First-principles data

Li₂ZnSnS₄ [I-42m] by DFT-r2SCAN -> mean atomic volume 21.1 Å3/atom
BaSr₂Sn₃O₉ [Cmmm] by MACE-MPA-0 (machine-learned potential) -> compression modulus 137 GPa
Ag2Cu7Sn3 [P3m1] by MACE-MPA-0 (machine-learned potential) -> mean atomic volume 15.7 Å3/atom
Li₂NbBiO₆ [R-3] by DFT-PBE -> lowest optical phonon frequency at Γ (imaginary shown as negative) 116.2 1/cm, ε_∞ (isotropic average) 6.966, n_∞ (orientational average) 2.639
ordered Zr₀.₅Ti₀.₅VCo₂Si₂ [Pm], (001) in-plane biaxial strain of +2% by DFT-PBE -> mean atomic volume 13.3 Å3/atom
ordered Y₃Sc₀.₅Ga₀.₅N₄ [C2/m], ε_[010] = -1.5%, uniaxial by DFT-PBEsol -> unit cell dimension a 21.94 angstrom, cell length b 3.297 angstrom, lattice constant c 5.893 angstrom, theoretical density 5.957 g/cc, average distance from each atom to its closest neighbor 2.319 angstrom, d_min(N–first shell) 2.213 angstrom
ordered SrZr₀.₅Ti₀.₅O₃ [I4/m], (110) in-plane biaxial strain of -3% by DFT-PBEsol -> lattice constant c 7.842 angstrom, theoretical density 5.563 g/cc, average distance from each atom to its closest neighbor 2.061 angstrom, d_min(O–first shell) 1.899 angstrom, distance from oxygen to the furthest atom in its first coordination sphere 2.104 angstrom, strain component in the direction normal to (110) 2.010 %
LuIn₂GaO₆ [R3] by DFT-PBE -> computed bandgap energy 2.01 eV
TiNb3Li4 [Im-3m], -1% biaxial strain in the (111) plane by DFT-PBEsol -> electronic density of states near the Fermi level (within about 0.2 eV) 0.526 states/eV per atom, strain energy per atom 1.615 meV atom⁻¹, ⟨σ_∥⟩ (tension positive) -1.768 GPa
fluorite-type SrCl2 [Fm-3m], +0.75% shear strain between [110] and [001] by DFT-PBEsol -> computed E_g (direct) 5.364 eV [expt.: unstrained SrCl2 (Fm-3m): band gap 7.5 eV (Cl K and L2)]
calcite LuBO3 [R-3c] by CHGNet 0.3.0 (machine-learned potential) -> mean atomic volume 11.3 Å3/atom [expt.: volume 11.31 Å³/atom (diffraction)]
ScPb₂NbO₆ [Amm2], (001) in-plane biaxial strain of -1% by MACE-MPA-0 (machine-learned potential) -> strain energy per atom 2.157 meV atom⁻¹, ⟨σ_∥⟩ (tension positive) -2.401 GPa
ScAlTa₂O₈ [Imm2] by DFT-PBE -> hole conductivity effective mass (directional harmonic mean) 2.179 m_e
cubic indium nitride by r2SCAN+rVV10 -> mean atomic volume 15.5 Å3/atom [expt.: InN (P63mc): volume 15.39 Å³/atom (diffraction)]
Pb3Se2Te [C2/m], +2% biaxial strain in the (001) plane, other dimensions held by RPBE -> computed E_g (direct) 0.472 eV
BiSbS₃, two-dimensional (2D) nanosheet, biaxially strained in plane by +0.8% by DFT (LDA) (remark: doubtful) -> valence band maximum below the vacuum level 6.27 eV
W₆Mo [R-3], (0001) in-plane biaxial strain of +4.5% by DFT-r2SCAN -> strain component in the direction normal to (0001) -2.932 %
In₂BSb₃ [Imm2], ε_[001] = -2.4%, uniaxial by DFT-r2SCAN -> distance from boron to the furthest atom in its first coordination sphere 2.462 angstrom, ⟨ε_⊥⟩ 0.820 %
TaSiC₂ [P3m1], (0001) biaxial strain, ε_∥ = +2.25%, ε_⊥ = 0 by MACE-MPA-0 (machine-learned potential) -> strain energy per atom 15.32 meV atom⁻¹, ⟨σ_∥⟩ (tension positive) 8.397 GPa
W [Im-3m] by DFT-PBE -> elastic stiffness coefficient c44 145.6 GPa, ν (Hill average) 0.290, longitudinal acoustic velocity (polycrystalline average) 5.162 km/s, shear sound speed (polycrystalline) 2.809 km/s, Debye temperature from elastic wave velocities 369.4 K [expt.: C44 151 GPa (bcc, single crystal, 298 K), Poisson's ratio 0.28 (wire), longitudinal speed of sound 5.22 km/s (polycrystal, 295 K), transverse speed of sound 2.963 km/s (isotropic, derived from tabulated elastic moduli), Debye temperature 383 K (calorimetric, limit T to 0 K)]
GeSb2Se2Te2 [R3m] by rVV10 -> formation energy per atom -0.18 eV/atom
HfTaSe₂Te₂ [Cm] by r2SCAN+D3(BJ) -> formation energy per atom -0.89 eV/atom
Mo₂Ti₂CN₃ [P3m1] by DFT-PBE -> mean atomic volume 10.1 Å3/atom
rhombohedral perovskite cesium germanium iodide, (11-20) in-plane biaxial strain of -0.5% by optB86b-vdW -> hole conductivity effective mass (directional harmonic mean) 0.145 m_e